Computed values

Within HSE, tetragonal Ag$_{3}$InAl$_{2}$Se$_{6}$ (I$\bar{4}$2d) is found to have a formation energy of -0.70 eV per atom.
As measured, unstrained Mg2GeO4 (Fd-3m) has a refractive index of 1.769 (powder, at 589 nm, grain immersion in white light). Within r²SCAN, monoclinic Mg$_{2}$GeO$_{4}$ (C2/m) (at the lattice parameters of Mg$_{2}$SnO$_{4}$) (remark: doubtful: a control may not isolate what it is meant to, or may not be quite as described) is found to have an onset of strong absorption (10 per μm) of 4.771 eV, a reflectance at 589 nm of 8.398 %, a refractive index at 589 nm of 1.816, a refractive index at 193 nm of 1.982 and an extinction coefficient at 193 nm of 0.363.
trigonal Cs$_{2}$TaBr$_{6}$ (P$\bar{3}$m1) was studied in MS-PBEl, where its formation energy equals -1.33 eV per atom.
C32H22Br2O2 (P-1) (at 2 GPa) was studied in SCAN (remark: doubtful), where its mean electron effective mass equals 3.79 electron masses.
monoclinic LiBiS (P2$_{1}$/m) was studied in vdW-DF2, where its bulk modulus equals 22 GPa.
Within HSE06+D3(BJ), monoclinic C$_{10}$H$_{4}$Sb$_{2}$S$_{2}$ (P2$_{1}$/c) (remark: doubtful) is found to have a calculated band gap of 0.32 eV.
Within HSE, trigonal Ti$_{4}$Ga$_{2}$GeC (P$\bar{3}$m1) is found to have a calculated band gap of 0.00 eV.
Within PET-OMat-S (machine-learned potential), tetragonal CoNi$_{5}$Cu$_{4}$ (P4/mmm) is found to have an elastic constant C44 of 111.0 GPa, a Poisson's ratio (Hill average) of 0.319, a longitudinal speed of sound in a polycrystal of 5.538 km/s, a transverse speed of sound in a polycrystal of 2.858 km/s and an elastic Debye temperature of 426.9 K.
monoclinic Ba$_{2}$LuBiO$_{6}$ (C2/m) was studied in GGA-PBEsol, where its formation energy equals -2.48 eV per atom.
hexagonal Bi$_{2}$Ge$_{3}$O$_{9}$ (P6$_{3}$/m) ((0001) in-plane biaxial strain of +0.5%) was studied in r²SCAN, where its strain normal to the (0001) plane equals -0.378 %.
C5H12N2S (P21/c) was studied in r2SCAN+D3(BJ) (remark: without LO-TO splitting), where its highest zone-center phonon frequency equals 3365 cm⁻¹.
Within HSE06+D3, trigonal Hf$_{2}$SnSSe$_{5}$ (P3m1) ((0001) in-plane biaxial strain of +2%) is found to have a calculated band gap of 1.29 eV.
In experiments on PbO (Pbcm), a = 5.893, b = 5.49, c = 4.753 Å (orthorhombic beta, powder, 295 K, Pbcm setting, neutron diffraction, on the paper's own axes) and the density is 9.6 g/cm³ (β, orthorhombic (massicot)). β-PbO (Pbcm) was studied in HSE06+D3, where its lattice constant a equals 6.046 Å, its lattice constant b equals 5.646 Å, its lattice constant c equals 4.703 Å, its density equals 9.233 g/cm³, its mean distance to the nearest neighbour equals 2.219 Å and its shortest distance from Pb to its first shell of neighbours equals 2.219 Å.
Within HSE, In2Al2NAs3 (Amm2) (remark: doubtful: the average over energy may be far from the value at the Fermi level itself, and can even change the other way) is found to have a density of states within about 0.2 eV of the Fermi level of 0.059 states/eV per atom.
Within DFT-LDA, cubic Ba$_{3}$GeO (Pm$\bar{3}$m) is found to have a bulk modulus of 47 GPa.
Within rVV10, monoclinic AsOF (Cc) is found to have a calculated smallest direct gap of 3.881 eV.
Within r²SCAN, tetragonal PdSi$_{2}$ (I4/mmm) is found to have a formation energy of 0.13 eV per atom.
HfGaS2 (R-3m) was studied in r²SCAN, where its calculated band gap equals 0.00 eV.
CFN (I4mm) (at 2 GPa) was studied in HSE06+D3, where its lattice constant a equals 4.069 Å, its lattice constant c equals 5.240 Å, its density equals 1.723 g/cm³, its mean distance to the nearest neighbour equals 1.186 Å and its mean distance from the F site to its first shell of neighbours equals 1.253 Å.
Within WC, Al8PAs4Sb3 (R3m) is found to have a calculated smallest direct gap of 0.455 eV.
cubic PtCu$_{3}$ (Pm$\bar{3}$m) (uniaxial [110] strain of -1.5%) was studied in r²SCAN (remark: doubtful), where its mean Fermi velocity equals 5.559 10⁵ m/s.
orthorhombic Ga$_{4}$AlInN$_{6}$ (Cmmm) (uniaxial [001] strain of -1.6%) was studied in PET-OMat-S (machine-learned potential), where its lowest optical phonon at the zone centre (negative if imaginary) equals -78.70 cm⁻¹.
Within r²SCAN, monoclinic ordered Cd$_{0.2}$Zn$_{0.8}$Se$_{0.6}$Te$_{0.4}$ (Cm) ((001) in-plane biaxial strain of +0.8%) is found to have a mean electron effective mass of 0.11 electron masses.
tetragonal In$_{5}$AlP$_{2}$As$_{4}$ (P4mm) (uniaxial [110] strain of -2%) was studied in GGA-PBEsol, where its lattice constant a equals 3.882 Å, its lattice constant c equals 16.73 Å, its density equals 6.342 g/cm³, its mean distance to the nearest neighbour equals 2.670 Å, its shortest distance from Al to its first shell of neighbours equals 2.546 Å and its longest distance from Al to its first shell of neighbours equals 2.778 Å.